Cd₂Mg₂SeS₃ (space group C2, monoclinic) / HSE06 / theoretical bandgap: 3.0 eV
yttrium indium oxide (YInO₃) (space group Pnma, orthorhombic) / DD-r2SCANH / theoretical bandgap: 5.3 eV; vs expt.: YInO3 (P63cm): band gap = 3.8 eV (powder, diffuse reflectance edge)
MgZnO₂ (space group I-42d, tetragonal) / HSE06 / theoretical bandgap: 3.8 eV; vs expt.: Mg0.5Zn0.5O (alloy): band gap = 4.5 eV (film, metastable solid solution)
MgHgSeTe (space group Cm, monoclinic), on the lattice of MnHgSeTe / HISS / theoretical bandgap: 0.9 eV
Pb₂CdSe₂Te (space group P3m1, trigonal) / r2SCAN / theoretical bandgap: 0.6 eV
ScIn₂N₃ (space group P-3m1, trigonal), -1.5% biaxial strain in the (0001) plane / vdW-DF3-opt1 / theoretical bandgap: 1.1 eV
RbInO₂ (space group R-3m, rhombohedral), on the lattice of KInO2 / r2SCAN+D4 / theoretical bandgap: 3.2 eV
InAl₂BP₄ (space group R3m, rhombohedral) / HSE06 / theoretical bandgap: 1.0 eV
Li₂ClI (space group I-42d, tetragonal), -3% biaxial strain in the (001) plane / HSE06 / theoretical bandgap: 5.6 eV
InAl3AsSb3 (space group P3m1) / HSE06 / theoretical bandgap: 0.3 eV
arsenic trisulfide (As₂S₃) (space group Pnma, orthorhombic) / optB88-vdW / theoretical bandgap: 1.0 eV; vs expt.: As2S3 (amorphous): optical gap = 2.34 eV (optical absorption)
Mo8Al3B (space group P422) / HSE06 / theoretical bandgap: 0.0 eV